formula	space group	system	observed	functional	remark	computed band gap [eV]
IrPtAu2(11-20)	P-6m2	8.3 Å thin film	-	DFT (LDA)	-	0.0
Ta3Hf3Sb2	Pmm2	-	-	vdW-DF	-	0.0
AuTlI4	P21/c	free-standing 2D crystal, 1-layer	-	rev-vdW-DF2	-	0.7
IrRhO4	Cmmm	-	-	RPBE	-	0.0
AlGaN2	P4/mmm	-	-	DFT-PBEsol	-	1.0
stishovite (SiO2)	-	-	optical gap 8.75 eV (single crystal, 290 K, optical absorption threshold)	HSE06@PBE	-	7.5
NiNbO4(001)	P2/c	5.0 Å thin film	-	r²SCAN+rVV10	-	0.6
SnGeSeTe	P4mm	-	-	HSE06@PBE	doubtful: the step to a band edge, which was taken from another method's bands, may not hold here	0.4
InGaS3(001)	C2/m	14.0 Å thin film	bulk InGaS3 (P61): band gap 2.73 eV (imaging spectroscopic ellipsometry)	DFT (LDA)	-	0.0
InS	-	sheet	-	HSE06@PBE	-	2.8
Cu3Au-type VPt3(111)	-	6.7 Å thin film	-	BLYP	-	0.0
BiSbTe3	P2/m	free-standing 2D crystal, 1-layer	-	PBE0@PBE	-	1.8
ZnO	F-43m	-	band gap 3.27 eV (zinc blende)	GW (G0W0 from PBEsol)	-	1.7
HfSnS4(110)	Imma	7.8 Å thin film	-	DFT (LDA)	-	0.8
Ga2SeS	P-3m1	free-standing 2D crystal, 2-layer	-	HSE06@PBE	-	2.6
fcc Sr(001)	-	15.0 Å thin film	bulk Sr (Fm-3m): band gap 0 eV (a metal, no gap)	DFT-PBE	-	0.0
HfTiCl8	P2	-	-	hybrid DFT (HSE06)	-	3.6
ZnSnN2	R3m	-	-	hybrid DFT (HSE06)	-	0.0
HfFeGe	P-62m	-	-	DFT-PBEsol	-	0.0
Cs2BrI(110)	P4/mmm	6.2 Å thin film	-	PBE+SOC	-	3.5
Sc3AlIn2N6	C2/m	-	-	hybrid DFT (HSE06)	-	2.5
Al7Ga	Fm-3m	-	-	revPBE	-	0.0
ZnCdIn4O8	F-43m	-	-	HSE06@PBE	-	2.6
ZrTiSi2	-	(010) thin film, about 14 Å thick, orientation given in the ordered crystal's axes, with tantalum in place of the outermost zirconium	-	DFT (r2SCAN)	-	0.0